Sc4Ge2O(100) surface (I4/mmm, tetragonal), 10.3 Å thick | PBEsol | work function 3.29 eV
CaBiO3 (P21/c), (010) surface, 9.0 Å film | HISS | calculated bandgap 2.40 eV
W2Ni3IrCo2 (Pm, monoclinic) | PBEsol | D(E) averaged from about 0.4 eV below to about 0.4 eV above EF 0.826 states/eV per atom | ΔH_mix relative to WIr2Co (Ama2) and WNi2Co (Ama2) 2.651 meV atom⁻¹
Ca2CuFeO3S(100) surface (P4/nmm, tetragonal), 9.4 Å thick | HSE06 (remark: doubtful) | calculated bandgap 1.18 eV
Nb4Rh4AsP3 (Pm) | PBEsol | B0 248 GPa
CuTeSe (P213, cubic) | PBEsol | D(E) averaged from about 0.4 eV below to about 0.4 eV above EF 0.616 states/eV per atom
Y2Al(001) surface (Pnma, orthorhombic), 4.7 Å thick | mBEEF (remark: doubtful: the average over energy may be far from the value at the Fermi level itself, and can even change the other way) | D(E) averaged from about 0.2 eV below to about 0.2 eV above EF 0.879 states/eV per atom
MgZn2S2Se (Imm2, orthorhombic) | PBEsol | calculated smallest direct gap 2.003 eV
Ba2ZnSn (P21/m, monoclinic) | r2SCAN | minimum distance between any two atoms 2.954 Å
Sc2AuGa3(11-20) surface (P3m1, trigonal), 4.3 Å thick | r2SCAN (remark: doubtful) | D(E) averaged from about 0.2 eV below to about 0.2 eV above EF 0.751 states/eV per atom
CaFeNiAs2, (100) thin film, roughly 8 Å in thickness, outermost As sites occupied by Bi | PBEsol | magnetization M 0.38 Bohr magnetons per atom
TaW2SnS8, V_S^× (next to 2 Sn and 1 W) in a sheet, simulation box of 36 atoms | HSE06 (remark: doubtful) | work function 5.59 eV
Nb4VC5, (110) thin film, ~9 Å thick ({321} of the parent cubic lattice), outermost Nb replaced by Ta | PBEsol | D(E) averaged from about 0.2 eV below to about 0.2 eV above EF 0.496 states/eV per atom
Li4Sr3Ge2N6 (C2/m, monoclinic), C_N (5-fold site), 1 of 18 replaced | PBEsol+D3(BJ) | calculated largest gap near EF 1.666 eV | calculated highest occupied to lowest unoccupied eigenvalue gap 0.306 eV
delafossite copper indium oxide, Mn_In, 1 of 7 replaced | r2SCAN | net spin magnetization integrated over the cell 4 μB | maximum atom-resolved spin moment 3.966 μB
Nb3Ti5C8 (R3m, rhombohedral), Sc_Ti (site 4 of 5), with 20% scandium | HSE06 | D(E) averaged from about 0.4 eV below to about 0.4 eV above EF 0.191 states/eV per atom
Rh5Cu(110) surface (P4/mmm, tetragonal), 5.7 Å thick | r2SCAN | surface formation energy 2.51 J/m2
BaBi2O6(11-20) surface (P-31m, trigonal), 5.6 Å thick | HSE06 | calculated smallest direct gap 2.900 eV [expt.: bulk BaBi2O6 (P-31m): band gap 2.6 eV (powder, 295 K, diffuse reflectance)]
InGaAl3P5(100) surface (Imm2, orthorhombic), 7.8 Å thick | HSE06 | calculated bandgap 1.93 eV
rock-salt TaC (Fm-3m), (001) surface, 11.1 Å film | rev-vdW-DF2 | work function 3.94 eV [expt.: work function 4.3 eV ((001) face, experiment quoted from Aizawa)]
HfTaW2Si2 (Fmm2) | rev-vdW-DF2 (remark: doubtful: it includes the strain energy of another functional's geometry) | formation energy from the elements -0.35 eV/atom
NiZn2Al6 (P-62m, hexagonal) | PBEsol+DMFT | max. long-lived d moment (PM state) 0.000 μB | maximum equal-time d-shell moment 0.932 μB | quasiparticle mass enhancement 1.016
SrCo3Ge2 (P6/mmm), As substituting for Ge, 1 in 12 | HSE06 (remark: doubtful: it includes the strain energy of another functional's geometry) | substitution energy -0.77 eV
SnPt2S2Se4 (C2/m, monoclinic), 2D form, layer count 2 | optB86b-vdW | ionization energy 5.83 eV
Hf4TiS10 (P-3m1), Sb substituting for Ti, 1 in 4 | rVV10 | substitution energy 3.40 eV
Ti3Mo3Ge2Si(10-10) surface (P-62m, hexagonal), 12.0 Å thick | optPBE-vdW | work function 4.35 eV
ZrRhZnIn (F-43m, cubic) | SG4 | D(E) averaged from about 0.2 eV below to about 0.2 eV above EF 0.438 states/eV per atom | ⟨vF⟩ 2.754 10⁵ m/s
Sr2FeNbO6 (P21/c) | PBEsol (remark: not the ground state) | maximum atom-resolved spin moment 3.899 μB
ScRh2PtB (P4/mmm, tetragonal), Rh_Pt^×, 30-atom supercell, referenced to the pure elements | PBEsol | formation energy E_f 0.14 eV
Sc5Bi4Te (I4/m) | MACE-MPA-0 (machine-learned potential) | B0 60 GPa
TiRuAl5 (P4/mmm), neutral Ru-on-Al antisite (11-fold site), 28-atom cell | HSE06 | D(E) averaged from about 0.4 eV below to about 0.4 eV above EF 0.359 states/eV per atom
Cd2ZnTe3 (P1, triclinic), Al_Zn (site 2 of 2), 1 of 4 replaced | HSE06 | calculated largest gap near EF 1.299 eV | calculated highest occupied to lowest unoccupied eigenvalue gap 0.000 eV